Relaxed structures from a DFT study of Ru on Mg's site in MgAl2O4 (Fd-3m)

They can include metastable forms and reference structures, such as a clean host or a free molecule. Learned potentials proposed many of the starting structures, and made any amorphous part.

A periodic cell (Al52Mg25O104Ru, charge -3, atomic moments summing to 1 μB), relaxed in r2SCAN:
182
Lattice="12.1271 4.0424 0 4.0424 0 12.1271 0 -12.1271 4.0424" pbc="T T T"
Mg 9.07 1.04 0.981
O 1.897 -2.13 1.885
O 10.011 -2.147 1.915
O 4.156 0.099 1.909
O 12.226 0.123 1.899
Al 2.015 -4.013 1.988
Al 8.099 -2.03 2.009
Al 6.052 -0.008 1.996
Al 12.105 2.058 1.998
O 3.931 -4.13 2.086
O 6.188 -1.913 2.119
O 7.978 -0.12 2.114
O 10.165 2.078 2.164
Mg 7.07 -5.067 2.999
Mg 2.978 -0.975 2.981
Mg 11.133 -1.015 3.033
O 6.097 -8.208 3.922
O 3.975 -5.864 3.897
O 10.236 -4.247 3.938
O 2.144 -4.089 3.898
O 7.999 -1.919 3.924
O 6.188 -0.117 3.915
O 11.998 2.116 3.943
Al 10.054 -6.166 4.025
Al 4.061 -4.005 3.988
Al 6.078 -2.017 4.019
Al 8.096 -0.005 4.026
Al 10.101 2.014 4.037
Al 7.971 -8.124 4.082
O 8.123 -6.208 4.14
Al 2.041 -5.96 4.07
O 5.969 -3.911 4.113
O 4.152 -2.106 4.101
O 8.176 1.9 4.149
O 4.141 -10.23 4.151
O 9.755 -8.168 4.229
O 2.115 -7.734 4.231
Al 12.284 -4.158 4.193
O 12.264 -2.094 4.172
O 1.899 0.113 4.153
O 9.996 0.102 4.154
Ru 0.817 -10.394 4.856
Mg 4.997 -7.054 5.03
Mg 9.153 -3.065 5.036
Mg 5.072 0.991 5.049
Mg 13.13 1.022 5.035
O 4.161 -3.911 5.905
O 5.956 -2.127 5.911
O 8.191 0.112 5.933
O 9.977 1.916 5.947
O 5.941 -10.237 5.953
O 8.056 -7.987 6
O 9.869 -6.243 5.958
O 1.96 -6.007 5.991
Al 6.064 -4.031 6.038
Al 4.025 -2.029 6.008
Al 14.123 4.03 6.038
Al 4.045 -10.102 6.075
Al 10.046 -8.128 6.068
Al 2.054 -8.015 6.098
Al 8.03 -6.094 6.053
O 7.963 -4.151 6.144
O 12.32 -3.69 6.15
O 2.115 -1.917 6.147
Al 12.176 -1.917 6.08
O 3.92 -0.131 6.115
Al 10.091 0.013 6.067
O 3.987 -8.159 6.233
O 11.923 -8.249 6.201
O 6.131 -5.93 6.163
O 10.222 -1.875 6.163
O 12.001 -0.043 6.185
O 2.229 -9.915 6.28
Mg 11.263 -5.169 6.812
Mg 7.123 -1.062 7.027
Mg 7.008 -9.118 7.112
Mg 3.075 -4.967 7.115
O 3.925 -1.964 7.883
O 3.971 -9.985 8.019
O 2.177 -8.155 8.039
O 10.164 -8.219 7.998
Al 12.104 -8.074 8.032
O 7.935 -5.942 7.97
O 6.164 -4.127 7.954
Al 8.12 -4.056 8.046
O 12.016 -1.816 8.021
O 10.195 -0.084 7.97
Al 4.085 -0.047 7.989
Al 2.027 -10.09 8.101
Al 4.051 -8.071 8.113
Al 6.046 -6.032 8.087
O 10.044 -3.972 8.128
Al 10.135 -2.042 8.056
Al 12.106 0.048 8.104
O 6.005 0.086 8.056
Al 14.151 2.043 8.095
O 5.948 -7.943 8.224
O 12.234 -6.168 8.209
O 4.155 -6.136 8.219
O 8.233 -2.161 8.163
O 14.031 0.155 8.217
O 12.224 1.943 8.203
Mg 9.075 -7.056 9.069
Mg 5.03 -3.008 9.082
Mg 13.12 -3.009 9.073
Mg 9.055 1.025 9.075
O 4.243 -0.095 9.766
O 12.217 -7.981 9.984
O 4.154 -7.949 10.023
O 14.032 -6.183 10.004
O 5.948 -6.142 10.006
O 8.229 -3.96 9.96
O 10.021 -2.161 9.967
Al 6.082 -0.056 10.048
O 12.227 0.15 10.01
O 14.043 1.973 10.022
Al 8.077 -10.093 10.086
Al 6.059 -8.057 10.114
Al 12.115 -6.072 10.083
Al 4.032 -6.044 10.119
Al 10.128 -4.066 10.052
Al 8.108 -2.044 10.086
Al 14.141 0.052 10.12
Al 12.116 2.052 10.121
O 6.172 -9.974 10.18
O 7.963 -8.174 10.208
O 10.205 -5.964 10.203
O 12.026 -4.157 10.209
O 3.918 -4.137 10.214
O 6.228 -1.979 10.158
O 14.246 -1.883 10.214
O 8.008 -0.151 10.164
O 10.175 2.126 10.193
Mg 3.023 -9.098 11.116
Mg 11.093 -9.089 11.103
Mg 7.077 -5.021 11.108
Mg 11.103 -1.007 11.095
Mg 15.236 3.264 11.198
O 6.208 -0.181 11.921
O 7.972 -9.984 11.973
O 6.154 -8.194 12.003
O 14.254 -8.209 11.974
O 11.994 -5.967 11.996
O 3.928 -5.943 12.027
O 10.219 -4.158 11.996
O 8.003 -1.949 11.989
O 14.244 -0.105 12.019
O 11.913 2.089 12.011
Al 6.062 -10.14 12.076
Al 8.051 -8.087 12.14
Al 10.085 -6.066 12.112
Al 4.03 -4.013 12.125
Al 12.132 -4.049 12.119
Al 6.05 -1.996 12.097
Al 14.146 -2.019 12.122
Al 8.033 -0.013 12.11
Al 10.042 1.996 12.101
O 4.151 -10.259 12.171
O 9.963 -7.979 12.229
O 8.174 -6.17 12.224
O 5.939 -3.919 12.214
O 14.037 -3.912 12.215
O 4.131 -2.129 12.214
O 12.233 -2.121 12.223
O 9.97 0.085 12.222
Mg 13.09 -7.125 13.1
Mg 9.114 -3.03 13.116
Mg 5.04 -7.094 13.172
O 5.972 -10.297 13.911
O 8.123 -7.996 14.049
O 9.968 -6.185 14.02
O 12.222 -3.92 14.023
Al 4.038 -10.209 14.102
Al 10.037 -8.105 14.145
Al 8.053 -6.07 14.141
O 14.136 -5.921 14.128
O 6.161 -5.909 14.243
Al 14.174 -4.084 14.16
O 3.952 -8.287 14.265
O 11.948 -8.198 14.257
Mg 6.816 -9.206 15.292
O 15.658 -6.901 15.659

A periodic cell (Al52Mg25O104Ru, charge -1, atomic moments summing to 2.7 μB), relaxed in r2SCAN:
182
Lattice="12.1271 4.0424 0 4.0424 0 12.1271 0 -12.1271 4.0424" pbc="T T T"
Mg 9.074 1 1.003
O 1.907 -2.151 1.907
O 9.977 -2.114 1.898
O 4.173 0.114 1.906
O 12.233 0.099 1.91
Al 2.02 -4.043 2.018
Al 8.073 -2.015 2.016
Al 6.062 0.003 2.022
Al 12.109 2.005 2.036
O 3.935 -4.157 2.129
O 6.167 -1.91 2.131
O 7.966 -0.112 2.136
O 10.17 2.089 2.15
Mg 7.072 -5.045 3.022
Mg 2.998 -0.977 2.998
Mg 11.1 -1.008 3.03
O 11.91 -5.845 3.825
O 6.171 -8.194 3.927
O 3.936 -5.945 3.93
O 2.134 -4.15 3.93
O 10.172 -4.109 3.91
O 7.959 -1.91 3.932
O 6.167 -0.111 3.937
Al 8.077 -8.083 4.039
Al 2.022 -6.056 4.041
Al 10.086 -6.047 4.024
Al 4.038 -4.033 4.036
Al 12.111 -4.02 4.024
Al 6.049 -2.016 4.037
O 11.993 2.089 3.974
O 8.178 -6.17 4.146
O 5.948 -3.928 4.146
O 4.135 -2.118 4.138
O 12.235 -2.113 4.149
Al 8.074 -0.005 4.05
Al 10.091 2.01 4.053
O 4.173 -10.218 4.154
O 9.969 -7.972 4.151
O 1.91 -7.948 4.153
O 1.908 0.112 4.175
O 9.979 0.096 4.165
O 8.177 1.9 4.169
Mg 5.064 -7.061 5.043
Ru 1.008 -11.115 5.051
Mg 9.083 -3.016 5.057
Mg 5.063 1.007 5.071
Mg 13.145 0.999 5.063
O 9.969 -6.176 5.947
O 4.149 -3.93 5.949
O 12.241 -3.906 5.949
O 5.948 -2.13 5.949
O 5.964 -10.214 5.954
O 8.176 -7.976 5.952
O 1.915 -6.157 5.954
O 8.185 0.101 5.965
O 9.982 1.899 5.97
Al 4.059 -10.089 6.079
Al 2.038 -8.064 6.078
Al 10.083 -8.101 6.077
Al 8.077 -6.064 6.057
Al 6.061 -4.04 6.059
Al 4.036 -2.019 6.054
Al 12.131 -2.014 6.061
Al 10.101 -0.004 6.07
Al 8.078 2.019 6.072
Al 14.146 4.041 6.067
O 3.974 -8.151 6.193
O 6.171 -5.945 6.171
O 7.97 -4.15 6.164
O 2.13 -1.915 6.179
O 10.219 -1.909 6.172
O 3.931 -0.114 6.173
O 12.017 -0.108 6.179
O 2.235 -9.889 6.278
O 11.908 -8.298 6.277
Mg 11.154 -5.091 7.033
Mg 7.071 -9.095 7.087
Mg 3.037 -5.051 7.079
Mg 7.074 -1.025 7.082
O 3.975 -9.974 8.017
O 2.151 -8.152 8.016
O 10.17 -8.215 8.015
O 7.973 -5.952 7.969
O 6.179 -4.149 7.966
O 3.931 -1.914 7.966
O 12.024 -1.906 7.974
O 10.222 -0.116 7.975
Al 2.037 -10.091 8.103
Al 4.054 -8.071 8.096
Al 12.109 -8.101 8.102
Al 6.068 -6.054 8.087
Al 8.1 -4.05 8.069
Al 10.118 -2.036 8.074
Al 4.042 0.001 8.079
Al 12.129 0.002 8.085
Al 14.152 2.026 8.091
O 5.968 -7.959 8.209
O 4.165 -6.155 8.206
O 12.24 -6.179 8.217
O 10.018 -3.954 8.17
O 8.214 -2.149 8.177
O 5.954 0.109 8.181
O 14.042 0.116 8.197
O 12.238 1.915 8.195
Mg 9.078 -7.068 9.105
Mg 5.046 -3.043 9.079
Mg 13.131 -3.019 9.108
Mg 9.108 1.018 9.081
O 4.162 -7.955 10.01
O 12.233 -7.978 10.009
O 5.962 -6.159 10.004
O 14.038 -6.172 10.01
O 8.212 -3.947 9.974
O 10.011 -2.15 9.976
O 4.153 0.112 9.971
O 12.238 0.116 9.995
O 14.049 1.928 10.006
Al 6.067 -8.074 10.114
Al 4.044 -6.051 10.109
Al 12.126 -6.066 10.109
Al 10.114 -4.055 10.088
Al 8.097 -2.033 10.091
Al 6.079 -0.016 10.085
Al 14.151 0.015 10.108
Al 12.134 2.028 10.105
O 6.175 -9.989 10.222
O 7.973 -8.192 10.229
O 10.213 -5.961 10.217
O 12.016 -4.155 10.214
O 3.93 -4.146 10.215
O 6.194 -1.953 10.17
O 14.255 -1.895 10.214
O 8.017 -0.13 10.171
O 10.221 2.132 10.21
Mg 3.03 -9.079 11.116
Mg 11.108 -9.101 11.116
Mg 7.088 -5.042 11.115
Mg 11.107 -1.011 11.1
Mg 15.189 3.065 11.147
O 6.278 -0.213 11.909
O 7.973 -9.994 12.02
O 6.174 -8.188 12.02
O 14.257 -8.198 12.015
O 12.009 -5.953 12.015
O 3.925 -5.943 12.013
O 10.212 -4.159 12.009
O 8.017 -1.953 11.993
O 14.251 -0.104 12.013
O 12.013 2.132 12.01
Al 6.06 -10.103 12.126
Al 8.079 -8.087 12.139
Al 10.103 -6.066 12.126
Al 4.039 -4.04 12.127
Al 12.118 -4.038 12.119
Al 6.079 -2.037 12.11
Al 14.138 -2.01 12.12
Al 8.101 -0.015 12.109
Al 10.107 2.022 12.124
O 4.149 -10.212 12.223
O 9.991 -7.978 12.24
O 8.193 -6.175 12.24
O 5.954 -3.942 12.234
O 14.023 -3.915 12.221
O 4.154 -2.15 12.239
O 12.223 -2.122 12.226
O 10.007 0.11 12.234
Mg 5.057 -7.053 13.124
Mg 13.125 -7.081 13.123
Mg 9.106 -3.045 13.142
O 5.95 -10.218 14.015
O 9.993 -6.176 14.038
O 12.218 -3.918 14.022
Al 4.025 -10.089 14.128
Al 10.095 -8.089 14.15
O 8.18 -7.986 14.052
Al 14.135 -4.028 14.134
O 3.911 -8.15 14.214
Al 8.082 -6.07 14.152
O 14.215 -5.931 14.214
O 12.009 -8.193 14.252
O 6.177 -5.949 14.256
Mg 7.04 -9.126 15.19

A periodic cell (Al52Mg25O104Ru, charge +1, atomic moments summing to 4.7 μB), relaxed in r2SCAN:
182
Lattice="12.1271 4.0424 0 4.0424 0 12.1271 0 -12.1271 4.0424" pbc="T T T"
Mg 9.09 1.006 1.007
O 1.906 -2.128 1.904
O 9.995 -2.131 1.911
O 4.149 0.116 1.904
O 12.237 0.096 1.909
Al 2.026 -4.05 2.024
Al 8.083 -2.021 2.02
Al 6.073 -0.005 2.025
Al 12.117 1.972 2.029
O 3.932 -4.15 2.129
O 6.171 -1.909 2.129
O 7.976 -0.111 2.133
O 10.21 2.126 2.132
Mg 7.064 -5.047 3.026
Mg 3.033 -1.011 3.033
Mg 11.106 -1.01 3.031
O 6.168 -8.195 3.932
O 3.93 -5.952 3.932
O 11.981 -5.916 3.896
O 2.13 -4.147 3.93
O 10.21 -4.146 3.93
O 7.972 -1.909 3.93
O 6.172 -0.107 3.93
O 12.015 2.127 3.936
Al 8.074 -8.087 4.036
Al 2.026 -6.052 4.038
Al 10.055 -6.053 4.032
Al 4.043 -4.04 4.042
Al 12.117 -3.991 4.032
Al 6.062 -2.02 4.042
Al 8.084 0.001 4.044
Al 10.099 2.016 4.049
O 1.905 0.117 4.15
O 4.15 -10.221 4.156
O 1.906 -7.975 4.158
O 9.997 -7.968 4.157
O 8.179 -6.173 4.151
O 5.951 -3.93 4.151
O 4.15 -2.129 4.151
O 12.238 -2.116 4.153
O 9.995 0.111 4.152
O 8.195 1.913 4.153
Mg 5.056 -7.066 5.05
Ru 1.011 -11.117 5.052
Mg 9.089 -3.026 5.054
Mg 5.058 1.009 5.057
Mg 13.139 1.008 5.058
O 9.998 -6.179 5.947
O 12.242 -3.933 5.947
O 5.967 -10.216 5.951
O 8.179 -7.973 5.951
O 1.911 -6.157 5.952
O 4.151 -3.928 5.952
O 5.952 -2.13 5.951
O 8.194 0.111 5.952
O 9.996 1.913 5.955
Al 4.092 -10.096 6.072
Al 10.055 -8.093 6.072
Al 2.03 -8.033 6.073
Al 8.074 -6.056 6.067
Al 6.062 -4.039 6.062
Al 4.042 -2.021 6.062
Al 12.122 -2.01 6.069
Al 2.024 -0.004 6.073
Al 10.104 0.002 6.064
Al 8.085 2.022 6.064
O 2.167 -9.958 6.209
O 3.937 -8.188 6.174
O 11.98 -8.231 6.21
O 6.171 -5.95 6.174
O 7.975 -4.152 6.171
O 2.129 -1.908 6.172
O 10.216 -1.91 6.171
O 3.93 -0.108 6.169
O 12.016 -0.107 6.175
Mg 7.073 -9.095 7.083
Mg 3.035 -5.042 7.078
Mg 11.114 -5.05 7.075
Mg 7.079 -1.015 7.065
O 3.938 -9.993 7.978
O 2.132 -8.188 7.979
O 10.209 -8.196 7.979
O 7.975 -5.954 7.972
O 6.174 -4.152 7.972
O 3.933 -1.909 7.974
O 12.017 -1.91 7.973
O 10.216 -0.11 7.973
Al 2.03 -10.095 8.134
Al 4.048 -8.076 8.09
Al 12.116 -8.093 8.134
Al 6.063 -6.061 8.085
Al 8.085 -4.041 8.082
Al 10.106 -2.02 8.083
Al 4.038 -0.005 8.074
Al 12.127 0.003 8.086
Al 14.147 2.022 8.085
O 5.953 -7.973 8.194
O 4.151 -6.17 8.193
O 12.242 -6.179 8.191
O 9.996 -3.931 8.193
O 8.195 -2.13 8.193
O 5.953 0.111 8.179
O 14.039 0.114 8.195
O 12.237 1.914 8.197
Mg 9.089 -7.071 9.1
Mg 5.051 -3.036 9.088
Mg 13.135 -3.024 9.099
Mg 9.1 1.014 9.089
O 4.15 -7.972 9.994
O 12.236 -7.974 10.01
O 5.953 -6.172 9.995
O 14.036 -6.174 10.009
O 8.194 -3.933 9.994
O 9.997 -2.131 9.995
O 4.158 0.116 9.997
O 12.238 0.113 9.995
O 14.038 1.915 9.996
Al 6.063 -8.081 10.105
Al 4.042 -6.061 10.103
Al 12.12 -6.058 10.115
Al 10.105 -4.042 10.104
Al 8.091 -2.027 10.098
Al 6.074 -0.009 10.055
Al 14.147 0.003 10.104
Al 12.127 2.023 10.104
O 6.174 -9.992 10.214
O 7.973 -8.194 10.218
O 10.216 -5.953 10.214
O 12.018 -4.152 10.214
O 3.933 -4.149 10.216
O 6.175 -1.915 10.209
O 14.258 -1.907 10.216
O 7.98 -0.11 10.21
O 10.214 2.132 10.215
Mg 3.031 -9.085 11.116
Mg 11.111 -9.098 11.125
Mg 7.079 -5.06 11.111
Mg 11.124 -1.014 11.11
Mg 15.157 3.031 11.114
O 7.973 -9.995 12.018
O 6.171 -8.195 12.017
O 14.258 -8.193 12.02
O 3.929 -5.954 12.014
O 12.014 -5.951 12.017
O 10.216 -4.153 12.014
O 7.98 -1.916 12.014
O 6.21 -0.146 11.979
O 14.259 -0.108 12.017
O 12.02 2.134 12.016
Al 6.068 -10.1 12.117
Al 8.084 -8.082 12.127
Al 10.103 -6.064 12.127
Al 4.037 -4.05 12.12
Al 12.125 -4.04 12.126
Al 6.073 -2.071 12.116
Al 14.145 -2.019 12.126
Al 8.135 -0.01 12.117
Al 10.115 2.026 12.12
O 4.153 -10.216 12.223
O 9.994 -7.974 12.239
O 8.193 -6.173 12.238
O 5.954 -3.947 12.237
O 14.038 -3.931 12.237
O 4.158 -2.127 12.242
O 12.236 -2.13 12.236
O 10.011 0.112 12.236
Mg 5.055 -7.068 13.131
Mg 13.13 -7.074 13.133
Mg 9.1 -3.036 13.138
O 5.948 -10.221 14.041
O 8.193 -7.974 14.039
O 9.993 -6.173 14.038
O 12.235 -3.932 14.038
Al 4.033 -10.096 14.099
Al 10.104 -8.083 14.146
Al 8.085 -6.063 14.147
Al 14.141 -4.036 14.141
O 3.931 -8.189 14.252
O 12.016 -8.192 14.259
O 6.172 -5.955 14.259
O 14.253 -5.951 14.253
Mg 7.075 -9.092 15.157

A periodic cell (Al52Mg25O104Ru, charge +3, atomic moments summing to 0.9 μB), relaxed in r2SCAN:
182
Lattice="12.1271 4.0424 0 4.0424 0 12.1271 0 -12.1271 4.0424" pbc="T T T"
Mg 9.109 1.007 1.002
O 10.017 -2.161 1.927
O 1.903 -2.134 1.894
O 4.147 0.113 1.903
O 12.244 0.069 1.901
Al 2.036 -4.079 2.026
Al 8.099 -2.035 2.032
Al 6.106 -0.018 2.03
Al 12.134 1.905 2.012
O 3.929 -4.158 2.129
O 6.183 -1.915 2.129
O 8.004 -0.116 2.13
O 10.262 2.168 2.102
Mg 7.047 -5.05 3.029
Mg 3.045 -1.033 3.045
Mg 11.105 -1.014 3.032
O 6.159 -8.206 3.936
O 3.926 -5.954 3.937
O 2.13 -4.139 3.925
O 7.989 -1.912 3.935
O 6.186 -0.105 3.924
O 12.046 2.166 3.887
Al 8.056 -8.089 4.032
Al 2.034 -6.031 4.041
O 12.083 -5.998 3.996
O 10.26 -4.19 3.963
Al 4.052 -4.038 4.045
Al 6.074 -2.024 4.046
Al 8.103 0.001 4.037
Al 10.117 2.023 4.038
Al 10.007 -6.063 4.057
Al 12.132 -3.93 4.052
O 1.901 0.119 4.141
O 10.02 0.131 4.142
O 8.224 1.925 4.13
O 4.142 -10.236 4.159
O 1.901 -7.981 4.169
O 10.012 -7.961 4.161
O 8.166 -6.173 4.159
O 5.955 -3.93 4.156
O 4.161 -2.13 4.151
O 12.242 -2.096 4.164
Ru 1.01 -11.12 5.049
Mg 5.049 1.003 5.036
Mg 5.046 -7.074 5.052
Mg 9.096 -3.035 5.06
Mg 13.141 1.017 5.057
O 5.981 -10.226 5.948
O 8.17 -7.97 5.949
O 8.211 0.125 5.937
O 10.015 1.933 5.934
O 10.008 -6.181 5.95
O 1.906 -6.137 5.957
O 4.151 -3.926 5.952
O 12.243 -3.935 5.951
O 5.958 -2.127 5.951
Al 4.139 -10.115 6.051
O 2.068 -10.049 6.11
O 3.887 -8.237 6.145
O 12.085 -8.152 6.111
Al 10.01 -8.082 6.052
Al 2.014 -7.973 6.064
Al 8.05 -6.05 6.08
Al 6.057 -4.035 6.066
Al 4.049 -2.026 6.059
Al 12.111 -1.981 6.084
Al 10.11 0.014 6.066
Al 14.152 4.03 6.094
O 6.158 -5.953 6.176
O 7.976 -4.154 6.181
O 2.13 -1.904 6.177
O 10.213 -1.906 6.174
O 3.925 -0.107 6.162
O 12.015 -0.091 6.18
Mg 7.092 -1.008 7.041
Mg 7.076 -9.099 7.081
Mg 3.038 -5.025 7.082
Mg 11.091 -5.025 7.102
O 3.881 -10.026 7.923
O 2.101 -8.237 7.933
O 10.265 -8.171 7.924
O 7.971 -5.96 7.977
O 6.167 -4.154 7.98
O 3.936 -1.905 7.975
O 12.01 -1.91 7.979
O 10.208 -0.102 7.98
Al 4.034 -8.09 8.074
Al 6.05 -6.068 8.079
Al 8.07 -4.037 8.097
Al 10.094 -2.006 8.096
Al 4.039 -0.013 8.057
Al 12.124 0.008 8.097
Al 14.147 2.012 8.093
Al 2.005 -10.111 8.181
Al 12.137 -8.085 8.183
O 5.929 -7.992 8.169
O 4.13 -6.195 8.176
O 12.239 -6.185 8.187
O 9.978 -3.915 8.214
O 8.175 -2.113 8.215
O 5.956 0.11 8.162
O 14.036 0.109 8.2
O 12.24 1.913 8.205
Mg 9.103 -7.075 9.091
Mg 5.048 -3.034 9.096
Mg 13.13 -3.034 9.092
Mg 9.089 1.012 9.103
O 4.135 -8.002 9.966
O 12.237 -7.975 10.025
O 5.936 -6.196 9.978
O 14.029 -6.179 10.022
O 8.175 -3.92 10.015
O 9.977 -2.116 10.019
Al 6.058 -0.001 10.004
O 4.166 0.119 10.01
O 12.241 0.105 10.004
O 14.041 1.901 10.001
Al 8.096 -10.098 10.09
Al 6.06 -8.095 10.087
Al 4.031 -6.084 10.094
Al 12.11 -6.054 10.142
Al 10.098 -4.035 10.122
Al 8.08 -2.023 10.111
Al 14.146 -0.014 10.105
Al 12.133 2.014 10.104
O 6.176 -10 10.186
O 7.975 -8.195 10.201
O 10.214 -5.953 10.217
O 3.936 -4.168 10.214
O 12.019 -4.154 10.222
O 14.255 -1.93 10.216
O 10.218 2.124 10.223
O 6.148 -1.877 10.257
O 7.929 -0.09 10.265
Mg 3.032 -9.09 11.115
Mg 11.112 -9.103 11.145
Mg 7.073 -5.096 11.096
Mg 11.151 -1.032 11.122
Mg 15.147 3.011 11.103
O 7.976 -10.003 12.007
O 6.167 -8.208 12.004
O 14.267 -8.193 12.033
O 3.933 -5.99 12.012
O 12.016 -5.957 12.035
O 10.215 -4.152 12.026
O 7.933 -1.88 12.043
O 14.267 -0.128 12.024
O 12.031 2.138 12.021
Al 6.081 -10.101 12.084
Al 8.087 -8.086 12.117
Al 10.098 -6.067 12.136
Al 4.034 -4.095 12.109
Al 12.127 -4.053 12.143
Al 6.061 -2.144 12.125
Al 14.154 -2.044 12.13
O 6.113 -0.069 12.084
Al 8.188 -0.008 12.139
Al 10.134 2.021 12.115
O 4.162 -10.221 12.211
O 9.993 -7.976 12.238
O 8.19 -6.181 12.236
O 5.951 -3.981 12.234
O 4.164 -2.138 12.242
O 10.031 0.103 12.241
O 14.052 -3.961 12.263
O 12.254 -2.153 12.255
Mg 5.062 -7.091 13.138
Mg 9.095 -3.035 13.144
Mg 13.14 -7.076 13.152
O 5.952 -10.23 14.047
O 8.192 -7.98 14.031
O 9.99 -6.18 14.042
Al 4.059 -10.11 14.051
Al 10.101 -8.087 14.141
Al 8.09 -6.073 14.145
O 12.257 -3.955 14.062
Al 14.153 -4.052 14.157
O 3.961 -8.236 14.305
O 12.017 -8.194 14.268
O 6.171 -5.971 14.268
O 14.31 -5.981 14.31
Mg 7.089 -9.08 15.147

A periodic cell (Al24Mg11O48Ru, charge -3, atomic moments summing to 1 μB), relaxed in r2SCAN with forces of up to 0.34 eV/Å left:
84
Lattice="-8.0847 -4.0424 4.0424 -4.0424 4.0424 8.0847 -4.0424 8.0847 -4.0424" pbc="T T T"
Al -3.993 5.971 -1.958
O -5.919 6.176 -1.906
O -9.973 3.85 -0.19
O -5.925 7.958 -0.144
Al -8.161 4.047 -0.019
O -4.196 6.03 -0.002
Al -6.097 6.053 -0.008
O -4.095 1.873 0.146
O -6.254 4.148 0.108
O -8.018 5.965 0.092
Al -2.014 1.851 0.16
Mg -7.116 9.096 0.934
Mg -7.108 1.02 0.993
Ru -11.937 5.054 0.991
O -10.149 1.756 1.924
O -8.042 4.166 1.907
O -6.247 5.964 1.904
O -8.204 -0.099 2.049
O -4.18 0.035 1.986
Al -2.094 0.041 1.975
O -2.497 1.913 2.049
Al -6.155 4.064 2.037
Al -8.154 6.08 2.018
Al -4.257 1.958 2.055
O -4.284 3.931 2.13
Al -10.099 8.142 2.074
O -6.095 2.168 2.166
O -9.962 6.265 2.2
O -8.17 8.008 2.155
O -11.788 3.654 2.371
Mg -9.234 3.074 2.987
Mg -5.076 7.028 3.016
Mg -5.37 -1.14 3.154
O -7.495 -1.66 3.68
O -9.916 -0.227 3.984
Al -8.019 0.026 4.048
O -4.269 2.156 3.968
O -6.025 3.981 3.951
Al -4.062 4.003 4.017
Al -10.12 6.069 4.042
O -8.185 6.174 3.981
O -9.981 8.009 4.001
Al -6.122 2.109 4.138
Al -12.095 3.986 4.085
Al -8.072 8.062 4.06
O -6.118 0.288 4.238
O -8.03 1.958 4.163
O -12.013 5.922 4.183
O -6.175 8.12 4.157
O -7.954 9.928 4.199
O -10.173 4.167 4.253
Mg -11.154 9.149 5.046
Mg -11.107 0.867 5.085
Mg -7.108 5.047 5.147
O -3.914 4.108 5.889
O -7.956 0.173 5.973
O -12.043 4.118 5.962
O -10.246 5.952 5.985
Al -12.141 6.051 6.049
Al -14.148 8.013 6.011
O -7.945 8.117 6.007
Al -8.101 2.044 6.086
O -6.189 2.022 6.056
O -10.044 2.096 6.14
Al -10.139 4.029 6.079
O -14.042 6.099 6.135
O -12.226 7.947 6.132
Al -6.014 7.993 6.086
O -8.282 3.931 6.203
O -5.881 6.091 6.258
Mg -9.031 -1.231 6.852
Mg -9.155 7.075 7.1
Mg -4.988 3.224 7.29
O -8.291 2.079 7.948
O -12.242 6.144 7.945
Al -10.134 1.895 8.005
O -10.117 3.876 7.956
O -10.23 -0.014 8.075
Al -14.154 6.04 8.088
O -12.04 1.858 8.156
Al -8.282 3.996 8.156
O -6.525 4.003 8.207
O -10.151 1.797 9.824
Al -12.051 1.987 10.083

A periodic cell (Al24Mg11O48Ru, charge +4, net moment 2 μB), relaxed in HSE06 with forces of up to 0.20 eV/Å left:
84
Lattice="-8.0847 -4.0424 4.0424 -4.0424 4.0424 8.0847 -4.0424 8.0847 -4.0424" pbc="T T T"
Al -4.028 5.892 -2.027
O -5.887 6.209 -1.949
O -4.099 6.227 -0.176
O -5.893 8.002 -0.165
Al -2.157 1.997 0.01
O -10.097 4.024 0.003
Al -7.94 4.059 0
Al -6.017 6.084 -0.03
O -3.969 1.889 0.127
O -6.116 4.185 0.09
O -7.955 5.964 0.096
Mg -7.084 1.009 1.03
Ru -11.116 5.05 1.006
Mg -7.075 9.097 0.996
O -3.975 0.109 1.91
O -10.215 1.868 1.907
O -2.118 1.883 1.894
O -7.971 4.189 1.878
O -6.11 5.97 1.867
Al -2.16 -0.001 2.01
Al -4.072 2.023 2.029
O -12.12 4.025 2.027
Al -6.018 4.045 2.015
O -10.104 6.074 2.017
Al -7.934 6.066 1.997
O -5.97 2.151 2.128
O -4.133 3.922 2.102
O -8.241 7.925 2.098
O -8.168 -0.177 2.18
Mg -5.075 -0.998 3.021
Mg -9.094 3.06 3.029
Mg -5.02 7.042 3.028
O -4.155 2.133 3.926
O -5.937 3.969 3.909
O -8.254 6.131 3.869
O -10.025 7.925 3.882
O -8.085 -2.017 4.037
O -9.942 -0.177 3.954
Al -8.079 0.154 4.043
Al -6.059 2.074 4.025
Al -4.038 4.03 3.998
Al -8.1 8.025 4.023
O -7.974 1.974 4.149
O -6.193 0.121 4.163
Al -12.122 4.059 4.183
O -10.244 4.189 4.151
O -12.026 5.964 4.168
Al -10.125 6.066 4.189
O -6.178 8.099 4.162
O -7.962 9.953 4.16
Mg -11.093 1.009 5.038
Mg -7.073 5.047 5.05
Mg -11.126 9.097 5.048
O -7.959 0.121 5.929
O -6.182 1.973 5.94
O -7.961 8.099 5.945
Al -6.073 0.157 6.049
O -12.032 4.185 6.007
O -3.907 4.154 5.958
O -10.255 5.97 6.013
Al -8.097 2.074 6.064
Al -10.108 4.044 6.105
Al -12.153 6.083 6.106
Al -6.04 8.015 6.083
O -9.995 2.151 6.152
O -8.213 3.969 6.186
O -5.892 6.116 6.23
O -14.071 6.209 6.235
O -12.288 8.002 6.229
Mg -9.101 -0.998 7.047
Mg -5.052 3.035 7.071
Mg -9.094 7.042 7.103
Al -10.094 2.024 8.05
O -8.196 2.133 7.968
O -10.021 3.923 7.99
O -12.299 6.227 8.023
O -10.212 0.109 8.147
Al -8.124 4.03 8.085
Al -14.15 5.893 8.095
O -11.996 1.889 8.153
O -6.164 4.154 8.215
Al -10.113 -0.002 9.962
O -10.228 1.883 10.004
Al -12.112 1.997 9.965
